Calculated properties

According to PBE, Sn2GeAs4 (P21/m, monoclinic) has a volume of 31.6 Å3/atom. Measurements on unstrained GaAs (F-43m) find a highest zone-centre phonon of 267.5 cm⁻¹ (zone-centre TO phonon). At the GFN1-xTB (tight binding) level, zinc-blende GaAs (+1% biaxial strain in the (001) plane) (remark: without LO-TO splitting) shows a maximum zone-center phonon frequency (no LO-TO splitting) of 210 cm⁻¹. According to vdW-DF2, CrO3 (Ama2, orthorhombic) (-2.4% biaxial strain in the (001) plane) (remark: doubtful) has a hole effective mass (harmonic mean over directions) of 2.594 m_e. At the r2SCAN level, CoPtOSe (R3m, rhombohedral) (remark: doubtful) shows a D(E) averaged from about 0.2 eV below to about 0.2 eV above E_F of 0.321 states/eV per atom and a mean Fermi velocity ⟨v_F⟩ of 3.951 10⁵ m/s.